Calculated properties

Calculations on hexagonal B2Ti with optB88-vdW yield a lattice constant a of 3.028 Å and a lattice constant c of 3.239 Å. Measurements on B2Ti (P6/mmm) find a = 3.028, c = 3.228 Å.
Calculations on FeB-type LaSi (space group Pnma) with GGA-PBEsol yield a lattice constant a of 8.357 Å, a lattice constant b of 3.959 Å and a lattice constant c of 5.985 Å. As measured, it has a = 8.38, b = 3.99, c = 6.02 Å (diffraction, on the paper's own axes).
Calculations on Yb2Ti2O7 (space group Fd-3m) with HSE yield a lattice constant a of 10.002 Å. Measurements on Yb2Ti2O7 (Fd-3m) find a = 10.03 Å (pyrochlore).
Calculations on As2Cd4I3 (space group Pa-3) with rVV10 yield a lattice constant a of 13.260 Å. Experiment gives As2Cd4I3 (Pa-3) a = 12.993 Å (single crystal, X-ray diffraction).
Calculations on BiISe (space group Pnma) with AM05 (remark: it relaxed far from the starting structure) yield a lattice constant a of 8.595 Å, a lattice constant b of 4.178 Å and a lattice constant c of 12.127 Å. Measurements on it find a = 8.707, b = 4.22, c = 10.584 Å (on the paper's own axes).
With revTPSS, we obtain for marcasite P2Ru a lattice constant a of 5.112 Å, a lattice constant b of 5.891 Å and a lattice constant c of 2.856 Å. When P2Ru (Pnnm) is measured, a = 5.117, b = 5.891, c = 2.871 Å (diffraction, on the paper's own axes).
With r2SCAN0, we obtain for B3KO9Zn4 (space group P2/c) a lattice constant a of 6.867 Å, a lattice constant b of 4.970 Å, a lattice constant c of 12.516 Å and a cell angle β of 92.98 degrees.
Calculations on AsNaS2 (space group P21/c) with rev-vdW-DF2 yield a lattice constant a of 5.798 Å, a lattice constant b of 11.434 Å, a lattice constant c of 5.580 Å and a cell angle β of 90.44 degrees.
Calculations on Cl2Hg (space group Pnma) with HSE yield a lattice constant a of 13.311 Å, a lattice constant b of 6.393 Å and a lattice constant c of 4.505 Å. Experiment gives it a = 12.776, b = 5.986, c = 4.333 Å (on the paper's own axes).
Calculations on cubic CaZrO3 (space group Pm-3m) with HSEsol yield a lattice constant a of 4.077 Å. When it is measured, a = 4.02 Å (diffraction).
With PBE0, we obtain for B2 YMg (space group Pm-3m) a lattice constant a of 3.815 Å. Experiment gives it a = 3.81 Å (diffraction).
Calculations on L21 AlCo2Ti with PBE+D3 yield a lattice constant a of 5.762 Å. When it is measured, a = 5.85 Å (powder X-ray diffraction).
With revTPSS, we obtain for Al2Mg3O12Si3 garnet a lattice constant a of 11.493 Å. In experiments on it, a = 11.459 Å (298 K, X-ray powder diffraction at 25 °C).
Calculations on tetragonal CsAuBr3 perovskite (space group I4/mmm) with HSE yield a lattice constant a of 7.928 Å and a lattice constant c of 11.742 Å. Experiment gives CsAuBr3 (I4/mmm) a = 7.787 Å (tetragonal distorted perovskite, single crystal, 298 K, single-crystal X-ray diffraction).
Calculations on O21Pb4Se6V2 (space group Fdd2) with r2SCAN+D4 yield a lattice constant a of 12.277 Å, a lattice constant b of 24.702 Å and a lattice constant c of 12.969 Å. When it is measured, a = 12.215, b = 25.029 Å (single crystal, 296 K, single-crystal X-ray diffraction, on the paper's own axes).
With r2SCAN+rVV10, we obtain for Ge3La5 (space group P63/mcm) a lattice constant a of 9.003 Å and a lattice constant c of 6.887 Å. Measurements on it find a = 8.946, c = 6.893 Å (polycrystal, powder X-ray diffraction).
Calculations on Y5Pb3 (space group P63/mcm) with r2SCAN0 yield a lattice constant a of 8.998 Å and a lattice constant c of 6.660 Å.
Calculations on chalcopyrite CuGaSe2 (space group I-42d) with PBE0 yield a lattice constant a of 5.644 Å and a lattice constant c of 11.102 Å. Measurements on it find a = 5.618, c = 11.01 Å (chalcopyrite, 298 K).
With DFT-LDA, we obtain for STh (space group Fm-3m) a lattice constant a of 5.627 Å. In the lab, it shows a = 5.67 Å (NaCl type).
Calculations on Cs2PdSe8 (space group I41/acd) with MS2 yield a lattice constant a of 15.166 Å and a lattice constant c of 13.219 Å.
Calculations on kotoite-type B2Mg3O6 with PBE0 yield a lattice constant a of 4.496 Å, a lattice constant b of 5.394 Å and a lattice constant c of 8.416 Å. In the lab, it shows a = 4.497, b = 5.398, c = 8.416 Å (diffraction, on the paper's own axes).
Calculations on Ta5Ge3 (space group I4/mcm) with HSEsol yield a lattice constant a of 6.575 Å and a lattice constant c of 11.939 Å. Experimentally, it has a = 6.6, c = 12.01 Å (α, tetragonal).
Calculations on melilite-type CdGe2OS6Sr2 with revPBE yield a lattice constant a of 9.861 Å and a lattice constant c of 6.364 Å. Experimentally, it has a = 9.573 Å (tetragonal).
Calculations on CdIn2S4 (space group Fd-3m) with HSE06+D3 yield a lattice constant a of 10.775 Å. When it is measured, a = 10.797 Å (diffraction).